[r2SCAN] Ag2CaBaAs2 (No. 164), (11-20) plane strained biaxially by -1%: strain normal to the (11-20) plane = 0.577 %
[AM05] calcium ferrate(VI) (No. 82), with the lattice vectors of CaRuO4: net magnetic moment = 0.00 μB/atom
[PBEsol] magnesium metavanadate (No. 12): volume = 13.2 Å³/atom; vs experiment: volume = 11.28 Å³/atom (diffraction)
[r2SCAN+SOC] RbK2WS4 (I-42m): volume = 29.7 Å³/atom
[r2SCAN] CoAlGe (P4/nmm): formation energy = -0.27 eV/atom
[HLE17] PtCsFrH2 (No. 63) (remark: doubtful): hole mass (harmonic mean over directions) = 1.605 m_e
[r2SCANh] GaRbTe2 (No. 140): volume = 34.6 Å³/atom
[r2SCAN] Ge5C3 (No. 8), (001) plane strained biaxially by +1%: volume = 14.6 Å³/atom
[r2SCAN] ZrCu2 (Cmcm): lowest optical phonon at the zone centre (negative if imaginary) = 65.53 cm⁻¹
[PET-OMAD-S (machine-learned potential)] HfSeH2 (No. 31), under uniaxial strain of -1% in the [100] direction (remark: without LO-TO splitting): highest zone-center phonon frequency = 1422 cm-1
[r2SCAN] AgLaPbSeTe2 (No. 63): lattice constant a = 4.457 Å, lattice constant b = 14.66 Å, lattice constant c = 11.18 Å, density = 7.169 g/cm³, mean distance to the nearest neighbour = 2.887 Å
[HSE06] stannite-type CZGeS, under uniaxial strain of +1.6% in the [001] direction: calculated band gap = 1.70 eV; vs experiment: unstrained Cu2ZnGeS4 (stannite, I-42m): band gap = 2.25 eV (300 K, direct)
[SCAN+rVV10] RhScSe (No. 216): volume = 18.3 Å³/atom
[PET-OMAD-S (machine-learned potential)] silver aluminium oxide (No. 194), (0001) plane strained biaxially by -1%: volume = 10.8 Å³/atom; vs experiment: unstrained AgAlO2 (P63/mmc): volume = 11.09 Å³/atom (diffraction)
[PET-OMat-S (machine-learned potential)] CoYH6 (No. 166): formation energy = -0.36 eV/atom
[r2SCAN+rVV10] PtZrHfSe6 (No. 156), (0001) plane strained biaxially by -0.5%: lattice constant a = 3.726 Å, lattice constant c = 17.93 Å, density = 7.228 g/cm³, mean distance to the nearest neighbour = 2.619 Å, shortest distance from Hf to its first shell of neighbours = 2.663 Å, longest distance from Hf to its first shell of neighbours = 2.664 Å